DFT results

* TaIrRhAl (I-4m2): GGA-PBEsol elastic stiffness coefficient c13 201.4 GPa, elastic stiffness coefficient c33 399.1 GPa, elastic stiffness coefficient c44 88.30 GPa, directionally averaged bare plasma frequency 3.380 eV, Drude ħω_p (ab-plane component) 2.452 eV, ħω_p,c 4.717 eV
* Pt8NiPd (P4/m), +1.6% (001) biaxial strain: rev-vdW-DF2 net magnetic moment μ 0.16 μ_B/atom
* ZrAuCu2 (Pmm2): MS2 atomic volume 15.3 Å^3/atom
* RuPtAl2 (P4/mmm): MACE-MPA-0 (machine-learned potential) modulus of rigidity (Hill average) 103.2 GPa, aggregate Young's modulus Y (VRH) 267.9 GPa, elastic stiffness coefficient c11 359.7 GPa, elastic stiffness coefficient c12 145.1 GPa, elastic stiffness coefficient c13 171.4 GPa, elastic stiffness coefficient c33 292.2 GPa
* La2Zn2GeSn (P-6m2): HSE (remark: doubtful: it includes the strain energy of another functional's geometry) formation energy from the elements -0.74 eV/atom
* Ta2Nb (C2/m): r²SCAN DOS within ~0.4 eV of EF 1.316 states/eV per atom
* Cs2NaWF6 (Fm-3m): r2SCAN+D3(BJ)+SOC formation energy from the elements -2.64 eV/atom
* MoIr3 (P6_3/mmc): LDA atomic volume 14.1 Å^3/atom [experiment: volume 14.29 Å³/atom (diffraction)]
* NbZr3N4 (Pmmm): r²SCAN atomic volume 11.7 Å^3/atom
* Mg3ZnSe4 (Amm2): HSE CBM effective mass 0.18 mₑ
* ZnO (F-43m), -0.8% uniaxial strain along [110]: GGA-PBEsol strain-induced change in total energy 0.381 meV/atom, tension-positive uniaxial stress -0.879 GPa
* Cu3ZnGa2 (P4/mmm): HSE12s DOS within ~0.2 eV of EF 0.194 states/eV per atom
* HfSc2Au (P4/mmm): WC+SOC DOS within ~0.2 eV of EF 0.962 states/eV per atom, average Fermi velocity 2.718 10⁵ m/s
* Ti4MoWC4 (Pm), -0.75% (001) biaxial strain: HSE atomic volume 11.3 Å^3/atom
* La2Au3Cu (Pmm2): r²SCAN atomic volume 23.5 Å^3/atom
* Sr3SiO (Imma): r²SCAN calculated minimum direct band gap 0.406 eV [experiment: Sr3SiO (Pnma): optical gap 0.84 eV (from a Tauc plot for a direct gap, at room temperature, by diffuse reflectance, on a pressed powder)]